Q: What does PBE give for YGaO3 (I4/mcm) (at 9 GPa)?
A: The a is 5.312 Å, the unit-cell parameter c is 7.625 Å, the D_calc is 6.379 g/cm3, the avg. NN distance rNN is 2.010 Å and the average Y-site bond length (4 nearest neighbors) is 2.323 Å.

Q: What does PET-OMAD-S+D3(BJ) (machine-learned potential) give for Mg2Zn5O7 (R3m)?
A: The volume per atom is 11.6 Å³/atom.

Task: estimate the PET-OMat-S (machine-learned potential) result for low quartz (silica) (-2.4% (0001) biaxial strain).
Answer: volume per atom 12.8 Å³/atom
Experiment gives unstrained SiO2 (P3221) a volume of 12.56 Å³/atom (diffraction).

Q: What does PBEsol give for O6Sr2TiZr (P4/mmm, tetragonal) (lattice fixed to that of Sr2TiRuO6)?
A: The computed min. direct gap is 2.634 eV.

Task: estimate the PET-OMat-S (machine-learned potential) result for ordered Si0.5Ge0.5 (P63/mmc, hexagonal).
Answer: structural energy difference relative to the P3m1 form 365.5 meV per atom

Task: estimate the WC result for Hf3TiN4 (Pm-3m).
Answer: electronic density of states near the Fermi level (within about 0.2 eV) 0.373 states/eV per atom

Q: What does PBE give for ReNiBi (F-43m)?
A: The electronic density of states near the Fermi level (within about 0.2 eV) is 1.168 states/eV per atom, the mean carrier speed at the Fermi energy is 2.616 10⁵ m/s, the spin polarization near EF is -49.57 % and the maximum site-projected spin moment is 1.645 μ_B.

Q: What does HSE03 give for FeSbV (F-43m, cubic)?
A: The computed bandgap energy is 1.29 eV.

Q: What does r²SCAN0 give for As2In3P (I-4m2, tetragonal)?
A: The computed min. direct gap is 1.194 eV.
When As2In3P (alloy, F-43m) is measured, the band gap is 0.7 eV (0 K, transmission edge and photoluminescence).

Task: estimate the PBE result for ordered NiGe0.5Si0.5 (P21, monoclinic).
Answer: electronic density of states near the Fermi level (within about 0.2 eV) 0.367 states/eV per atom

Q: What does PBEsol give for NSeTa (P21/c, monoclinic) (-1.6% uniaxial strain parallel to [010])?
A: The volume per atom is 14.3 Å³/atom.

Q: What does MACE-MPA-0+D3(BJ) (machine-learned potential) give for Al2LaO6Y (P4/mmm, tetragonal) (remark: without LO-TO splitting)?
A: The top zone-centre optical mode is 765 1/cm.

Q: What does BLYP give for C3HfNb2Ta (R3m, rhombohedral) (remark: doubtful: it includes the strain energy of another functional's geometry)?
A: The formation energy from the elements is -0.67 eV atom⁻¹.

Q: What does PBE give for Pb3S2Se3Sn2 (R-3m, rhombohedral) (+1% (10-10) biaxial strain)?
A: The ε⊥ (normal to the (10-10) plane) is -0.862 %.

Q: What does PBEsol give for cobalt antimony sulfide (P213, cubic)?
A: The direction-averaged hole mass mh (harmonic mean) is 0.481 m₀.

Task: estimate the LDA result for GeO8Si2Sn (C2, monoclinic).
Answer: volume per atom 14.1 Å³/atom